DFT results

According to PBEsol, Ba2AgSb (Fm-3m, #225) (+3% biaxial strain in the (001) plane) has a cell volume per atom of 36.0 Å³ per atom. According to LAK, AlB2-type titanium diboride (P6/mmm, #191) has a cell volume per atom of 8.7 Å³ per atom. In experiments on it, the volume is 8.55 Å³/atom (diffraction). At the PBE level, fluorite-type ScH2 (Fm-3m) shows a cell volume per atom of 9.0 Å³ per atom. When it is measured, the volume is 9.12 Å³/atom (diffraction). According to SevenNet-l3i5 (machine-learned potential), WGeSi (Amm2, #38) (-1% uniaxial strain along [010]) has a cell volume per atom of 14.4 Å³ per atom. At the MACE-MPA-0 (machine-learned potential) level, ordered Ba0.5Sr0.5RuO3 (Amm2, #38) (+0.75% biaxial strain in the (100) plane) shows a cell volume per atom of 13.3 Å³ per atom. According to PET-MAD-S 1.6 (machine-learned potential), wurtzite boron phosphide has a cell volume per atom of 11.7 Å³ per atom. Experiment gives BP (F-43m) a volume of 11.68 Å³/atom (diffraction). At the GFN1-xTB (tight binding) level, ordered Ga0.75Al0.25P0.25As0.75 (Amm2, #38) (-0.8% uniaxial strain along [010]) shows a cell volume per atom of 22.9 Å³ per atom. At the MACE-MPA-0 (machine-learned potential) level, BaPbO3 (Imma) (started as Imma) shows a cell volume per atom of 16.4 Å³ per atom. Experimentally, BaPbO3 (Imma) has a volume of 15.44 Å³/atom (diffraction). At the rigid-ion Morse (force field) level, ordered ZnZr0.5Ti0.5O3 (C2/m, #12) (-1% biaxial strain in the (001) plane) shows a cell volume per atom of 12.3 Å³ per atom. According to PBEsol, WSiC2 (R3m) has a cell volume per atom of 11.5 Å³ per atom. At the PBE+D3(BJ) level, ordered Rb0.5K0.5Cl (P4/mmm, #123) (+1.5% uniaxial strain along [100]) shows a cell volume per atom of 33.6 Å³ per atom. According to PET-OMAD-S (machine-learned potential), In2PAs (P3m1) has a cell volume per atom of 26.8 Å³ per atom. At the PBE level, HfNb3O8 (Immm, #71) (at 3 GPa) shows a cell volume per atom of 12.0 Å³ per atom. At the GFN1-xTB (tight binding) level, 4H-silicon carbide (+1% uniaxial strain along [0001]) shows a cell volume per atom of 11.4 Å³ per atom. When unstrained SiC (R3m) is measured, the volume is 10.36 Å³/atom (diffraction). At the CHGNet 0.3.0+D3(BJ) (machine-learned potential) level, hafnium trisulfide (HfS3) (P21/m, #11) (-2% uniaxial strain along [001]) shows a cell volume per atom of 19.4 Å³ per atom. At the SevenNet-l3i5 (machine-learned potential) level, PbNi3SnS2 (R-3m, #166) (-1.2% biaxial strain in the (0001) plane) shows a cell volume per atom of 17.5 Å³ per atom. At the EAM (force field) level, 2H-silver (+0.75% biaxial strain in the (11-20) plane) shows a cell volume per atom of 17.3 Å³ per atom. Experimentally, unstrained Ag (P63/mmc) has a volume of 17.81 Å³/atom (diffraction). At the PET-OMAD-S (machine-learned potential) level, GeCP2H5I3 (Amm2, #38) (remark: doubtful: it relaxed to a cell whose proportions differ from the given one's by over 8%) shows a cell volume per atom of 21.9 Å³ per atom. According to r²SCAN, dhcp aluminum (+1% biaxial strain in the (0001) plane) has a cell volume per atom of 16.2 Å³ per atom. In the lab, unstrained Al (Fm-3m) shows a volume of 16.41 Å³/atom (diffraction). At the PBE+D3(BJ) level, zirconium monobromide (ZrBr) (R-3m, #166) (+0.8% biaxial strain in the (0001) plane) shows a cell volume per atom of 24.9 Å³ per atom. Experiment gives unstrained ZrBr (R-3m) a volume of 24.86 Å³/atom (diffraction). At the MACE-MPA-0 (machine-learned potential) level, TeMoO6 (P4/mmm, #123) shows a cell volume per atom of 14.1 Å³ per atom. According to MACE-MPA-0 (machine-learned potential), NbRuIrCo (Pmmm) has a cell volume per atom of 14.1 Å³ per atom. According to LDA, mercury (Hg) (P6/mmm, #191) has a cell volume per atom of 22.8 Å³ per atom. In the lab, Hg (P21/c) shows a volume of 45.13 Å³/atom (diffraction). At the r²SCAN level, perovskite-type YRh3B (Pm-3m, #221) (+4.5% biaxial strain in the (110) plane) shows a cell volume per atom of 15.4 Å³ per atom. Experiment gives unstrained YRh3B (Pm-3m) a volume of 14.44 Å³/atom (diffraction).